Calculated properties

PBEsol gives Mn4Al11 (P-1) a calculated density of 4.18 g/cm3, a formation energy with respect to competing phases of -31 meV/atom and a density of states at the Fermi level of 0.18 per eV per atom. r2SCAN predicts that Pt$_3$LaP (I4mm) has a ΔE$_f$ of -1.11 eV atom⁻¹. r2SCAN gives Pt$_3$NaO$_6$ (Cmmm) a bulk modulus B$_0$ of 188 GPa. r2SCAN predicts that Ga$_3$Hf$_5$ (I4/mcm) has a V/N of 19.5 Å³ per atom. In the lab, Ga3Hf5 (P63/mcm) shows a volume of 19.48 Å³/atom (diffraction). r2SCAN+rVV10 gives FeNbTe2 (P21/c) a calculated electronic band gap of 0.00 eV. r2SCAN predicts that Ag2BeSiS4 (I-4, #82) has a bulk modulus B$_0$ of 74 GPa. r2SCAN gives BaCd2(PO4)2 (R-3) a V/N of 13.2 Å³ per atom. r2SCAN gives MgAs$_2$ (I4$_1$22) a magnetization M of 0.00 μ_B/atom. r2SCAN+rVV10 predicts that the (100) face of sodium sulfide (Pnma) has an IP of 3.44 eV. r2SCAN+rVV10 gives chalcopyrite magnesium silicon arsenide (I$\bar{4}$2d) a calculated density of 3.62 g/cm3, a formation energy with respect to competing phases of -21 meV/atom and a cohesive energy per atom of 3.60 eV atom⁻¹. r2SCAN+U predicts that perovskite CrTlO$_3$ has an elastic shear modulus of 90 GPa and an elastic modulus (E) of 234 GPa. r2SCAN gives the (312) face of Ti$_2$Ge (I4/mcm) a WF of 3.96 eV.